DFT results

[LDA] ordered InP0.5As0.5 (space group P-4m2, no. 115): formation enthalpy = -0.21 eV/atom
[LDA] NbPI (space group P-6m2), at 0.5 GPa: DOS near EF (about ±0.2 eV) = 0.892 states/eV per atom
[RPBE] Ag3CdNiSe4 (space group P-43m), spins alternating (001) planes: magnetic moment per atom = 0.00 μ_B/atom
[HSE06@PBE] Ba2BiTaO6 (space group I4/m, no. 87), +1.2% uniaxial strain along [001]: computed lowest direct bandgap = 3.841 eV [experimental value: Ba2BiTaO6 (R-3): band gap = 3.2 eV (film, 40 nm, optical absorption)]
[PBE] NaNO2 (space group Imm2, no. 44), -1% uniaxial strain along [010]: distance from N to its farthest first-shell neighbor = 1.273 angstrom, average lateral strain = 0.329 %
[PBEsol] Ta5Cr3Al2C6 (space group P3m1), +3% biaxial strain in the (0001) plane: DOS near EF (about ±0.4 eV) = 0.486 states/eV per atom, electron spin polarization in an energy window around EF = 31.60 %, largest local magnetic moment (spin contribution) = 1.732 μ_B
[PET-MAD-S 1.6 (machine-learned potential)] ordered Hf0.125Ti0.875Si (space group Pmmm, no. 47), -0.8% uniaxial strain along [010]: atomic volume = 14.8 A^3/atom
[GLLB-SC] SnSi2O6 (space group C2, no. 5): me* = 0.65 m₀
[HSEsol] ErVO3 (space group Pm-3m, no. 221) (remark: doubtful): largest local magnetic moment (spin contribution) = 2.811 μ_B [experimental value: ErVO3 (distorted perovskite, Pnma): ordered moment = 4.2 μB (for Er, 4.2 K, neutron diffraction)]
[PBEsol] GaAl2B3N6 (space group Cm, no. 8): unit-cell edge length a = 10.57 angstrom, lattice constant b = 2.828 angstrom, lattice constant c = 6.834 angstrom, density ρ = 4.043 g/cm^3, average nearest-neighbor distance ⟨dNN⟩ = 1.667 angstrom, β angle of the conventional unit cell = 105.1 degrees
[MACE-MPA-0 (machine-learned potential)] TaTiN2 (space group Amm2, no. 38): frequency of the lowest Γ-point optical mode (negative values denote imaginary frequencies) = 105.4 cm-1
[PBEsol] LiNbO3 (space group C2/m, no. 12): formation enthalpy = -2.63 eV/atom [experimental value: LiNbO3 (R3c): formation enthalpy = -1338 kJ/mol]
[PBE] beta′-AgZn: atomic volume = 16.2 A^3/atom [experimental value: volume = 15.72 Å³/atom (diffraction)]
[r²SCAN] Ag2NiSn (space group P4/nmm, no. 129): computed energy band gap = 0.00 eV
[r²SCAN] HfZrCu (space group I4mm, no. 107): atomic volume = 18.9 A^3/atom
[LDA] L12 Ni3Fe (space group Pm-3m): atomic volume = 10.3 A^3/atom [experimental value: volume = 11.14 Å³/atom (diffraction)]